Simulation summary

Calculations on a (100) slab of scrutinyite (PbO₂) (5.1 Å slab) with PBEsol yield a VBM depth below vacuum of 7.45 eV.
Calculations on trigonal SnGe₂SSe₂ in P3m1 with PBEsol yield a Voigt–Reuss–Hill shear modulus of 31.85 GPa, an E_VRH of 78.61 GPa, an elastic stiffness constant C11 of 109.3 GPa, an elastic stiffness constant C12 of 24.86 GPa, an elastic stiffness constant C13 of 32.97 GPa and an elastic stiffness constant C33 of 58.26 GPa.
Calculations on a neutral Si-site vacancy (site 5 of 9) in monoclinic SnSi₉ in Cm (30-atom host supercell, Si-rich regime) with SevenNet-0 (machine-learned potential) yield a formation energy of 2.30 eV.
Calculations on tetragonal RuIrSi₄ in P4/mmm with PBEsol yield an electronic DOS in a window of about ±0.4 eV centered on the Fermi energy of 0.532 states/eV per atom.
Calculations on a (010) slab of monoclinic Ge₅STe₄ in Cm (8.1 Å slab) with LDA yield a conduction band minimum below the vacuum level of 4.30 eV.
Calculations on a (010) slab of orthorhombic TiIrSi in Pnma (5.8 Å slab) with LDA yield a work function Φ of 4.53 eV.
With PBEsol, we obtain for a (010) slab of triclinic ReSb₄ in P1̄ (12.9 Å slab) a mean distance to the closest neighbouring atom of 2.623 angstrom, an extent of the slab's atomic coordinates along the surface normal of 10.96 angstrom and a separation of the closest pair of atoms of 2.541 angstrom.
With PBEsol, we obtain for a (110) slab of orthorhombic Ni₂CuAl in Pmm2 (8.3 Å slab) a surface energy σ of 1.65 J/m2.
Calculations on the (010) surface of In2GaAl3P3As3 in Cm (12.1 Å film) with PET-OMAD-S (machine-learned potential) yield a surface energy σ of 0.76 J/m2.
Calculations on monoclinic SnPt₂S₂Se₄ in C2 with r2SCAN yield a theoretical band gap of 0.93 eV.
With optB88-vdW, we obtain for a (001) slab of tetragonal BaWO₄ (6.5 Å slab) a conduction band minimum below the vacuum level of 2.17 eV.
With r2SCAN, we obtain for neutral S on the Pb site (site 3 of 3) in monoclinic SnPb₅S₄Se₂ in P2/m (24-atom simulation cell) an average outward displacement of the defect's nearest neighbors of 0.117 angstrom and a maximum change in position of a host atom of 0.298 angstrom.
With PW91, we obtain for Sb on the W site in a sheet of WSeTe (substituted fraction x = 1/12) a largest atomic spin magnetic moment of 0.104 μ_B.
Calculations on a neutral P-site vacancy in monoclinic MgTi₂P₂O₁₀ in P2₁/c (30-atom simulation cell) with PBE+U yield a theoretical widest gap in the density of states around E_F of 1.774 eV and a theoretical energy gap between occupied and unoccupied states of 0.836 eV. Measurements on undoped MgTi2P2O10 (P21/c) find a band gap of 3.37 eV (powder, diffuse reflectance).
With PBE, we obtain for a (112̄0) slab of rhombohedral BAlSb₂ in R3m (8.1 Å slab) a conduction band minimum below the vacuum level of 4.33 eV.
Calculations on monoclinic Bi₃SbS₂Te₃Se in Cm with optB88-vdW yield an enthalpy of formation of -0.32 eV per atom.
With AM05, we obtain for the (100) surface of MnP-type NiSi in Pnma (5.1 Å film) a work function Φ of 4.69 eV. As measured, NiSi (Pnma) has a work function of 4.82 eV.
With PBEsol, we obtain for a sheet of Ga₆TeS₂Se₃ a theoretical band gap of 2.23 eV.
Calculations on a (112̄0) slab of rhombohedral CuInSTe in R3m (6.3 Å slab) with rSCAN (remark: doubtful: it includes the strain energy of another functional's geometry) yield a surface energy σ of 0.34 J/m2.
With PET-OMAD-S (machine-learned potential), we obtain for orthorhombic GaAlSbAs in I2₁2₁2₁ a Voigt–Reuss–Hill shear modulus of 33.01 GPa, an E_VRH of 82.88 GPa, a Γ-point frequency of the computational cell's topmost phonon branch of 344.0 cm⁻¹ and a ΔE_mix vs. P4̄m2 GaAlSb₂ and P4̄m2 GaAlAs₂ of 11.21 meV atom⁻¹.
Calculations on MoSiC2 in R3m with PBE (remark: without LO-TO splitting) yield an ω_max(Γ) of 765 cm⁻¹.
With PBEsol, we obtain for a (001) slab of orthorhombic Co₂Si (13.9 Å slab) an electronic DOS in a window of about ±0.2 eV centered on the Fermi energy of 0.986 states/eV per atom, a degree of spin polarisation around E_F of -17.75 % and a largest atomic spin magnetic moment of 1.120 μ_B.
Calculations on a (010) slab of rhombohedral Cd₅SeTe₄ in R3m (6.8 Å slab) with PBE (remark: doubtful: it includes the strain energy of another functional's geometry) yield a surface energy σ of 0.27 J/m2.
Calculations on orthorhombic Pd₄Ni₂Sn₃ in Amm2 with optB88-vdW yield an enthalpy of formation of -0.28 eV per atom.
Calculations on tetragonal BaCaH₄Ge₂O₈ in I4̄ with WC (remark: doubtful) yield a hole conductivity effective mass (directional harmonic mean) of 3.352 m_0.
With PET-OMat-S (machine-learned potential), we obtain for a neutral B interstitial in Be2YNbSi2 in P-3m1 (under +2% of biaxial strain in the (0001) plane (on the ordered crystal's own axes), 24-atom cell, from the pure elements) a formation energy of 1.53 eV.
With PET-OMAD-S (machine-learned potential), we obtain for Zr substituting for V in TaVC in P-3m1 (1 in 8) a substitution energy of 0.24 eV.
With LDA, we obtain for neutral Al on the Ga site (site 2 of 2) in monoclinic GaAlP₂ in Cm (32-atom supercell, elemental reference states) a formation energy of -0.46 eV.
With PBEsol, we obtain for a neutral Pd vacancy in cubic Pd in Fm3̄m (27-atom simulation cell) (remark: doubtful) an electronic DOS in a window of about ±0.4 eV centered on the Fermi energy of 1.563 states/eV per atom.
Calculations on the (10-10) surface of WMoSi2 in P-3m1 (8.1 Å film) with PW91 (remark: doubtful: it includes the strain energy of another functional's geometry) yield a surface energy σ of 2.09 J/m2.
With LDA, we obtain for a sheet of TiSSe in P63mc (4 layers) (remark: doubtful) a conduction band minimum below the vacuum level of 6.07 eV.
With r2SCAN, we obtain for a neutral In-on-Ge antisite in a sheet of GeIn2Te4 (28-atom cell) (remark: doubtful: the cell's symmetry or starting geometry may have kept it from a lower structure) an average outward displacement of the defect's nearest neighbors of 0.048 angstrom and a maximum change in position of a host atom of 0.102 angstrom.